Crystal; Space group; Case; Functional; Remark; Total magnetic moment per atom [μ_B/atom]; lab value
awaruite (FeNi₃); -; -; DFT-PBEsol; -; 1.2; saturation moment per atom 1.22 μB (single crystal, 300 K, atomically ordered, volume magnetization)
CaNi4O8; R-3m; -0.5% uniaxial strain along [0001]; DFT-PBEsol; -; 0.1; -
Al₂Cr₃Ti; No. 123; -; DFT (r2SCAN); doubtful; 1.3; -
Ni8Sn; I4/mmm; -; HSE03; doubtful: it relaxed to a cell whose proportions differ from the given one's by over 8%; 0.6; -
AlTiGe; No. 189; -; r²SCAN+SOC; -; 0.2; -
Mn₃CoMgO₈; No. 186; -; DFT (r2SCAN); not the ground state; 0.9; -
Heusler MnCo2Si; Fm-3m; +0.5% biaxial strain in the (001) plane; LAK; -; 1.2; unstrained MnCo2Si (Fm-3m): saturation moment per atom 1.27 μB
full-Heusler SnFeCo₂; -; -; v2-sregTM; -; 1.5; SnFeCo2 (Fm-3m): saturation moment per atom 1.295 μB (film, 5 K, magnetometry)
VTe₂; No. 187; +2% equibiaxial strain in (0001); r²SCAN-L; -; 0.3; -
FeNiZn2; P4/mmm; -; hybrid DFT (HSE06); -; 0.7; -
AlCuCsF₆; No. 5; -; r²SCAN+rVV10; -; 0.1; -
MoI₃; No. 12; -; DFT (r2SCAN); -; 0.0; -
Co₂MnLu₂; No. 71; -; DFT (LDA); -; 0.4; -
InCoTi₂; No. 216; -; PBEsol+SOC; -; 0.5; -
RuMnHf₂; No. 225; -; revTPSS; -; 0.1; -
Al₂PdIr₂FeTi₂; No. 115; -2% equibiaxial strain in (001); DFT (r2SCAN); -; 0.1; -